DFT results

* GaCuPd(100) surface in No. 107, 4.6 Å slab: BEEF-vdW workfunction 4.8 eV
* In6Ag3Sr2 in No. 157, neutral vacant strontium site, cell size N_atoms = 33: PBEsol density of electronic states g(E) within roughly 0.4 eV on either side of the Fermi level 0.430 states/eV per atom
* cubic double perovskite NbYBa2O6(110) surface, 5.9 Å slab: AM05 theoretical smallest valence-to-conduction band gap at the same k-point 2.792 eV [experiment: bulk NbYBa2O6 (Fm-3m): band gap = 3.8 eV (powder, diffuse reflectance)]
* KInH in R-3m: PBEsol (remark: without LO-TO splitting) highest Γ-point phonon frequency 1219 cm^-1
* ScLa5As2S in No. 8: r²SCAN average distance from Sc to its 2 nearest neighbors 2.929 Å, average distance from La to its 2 nearest neighbors 2.973 Å
* Cd5Rh2 in No. 55, neutral argon at an interstitial site, supercell size: 28 atoms, chemical potential limit: Rh-rich: r²SCAN formation energy 4.2 eV
* WC-type NbN in P-6m2, Ni substituting for Nb, 1 in 18: HISS density of electronic states g(E) within roughly 0.4 eV on either side of the Fermi level 0.086 states/eV per atom
* TiCeGe(100) surface in No. 139, 8.0 Å slab: PBEsol magnetic moment 0.4 μB/atom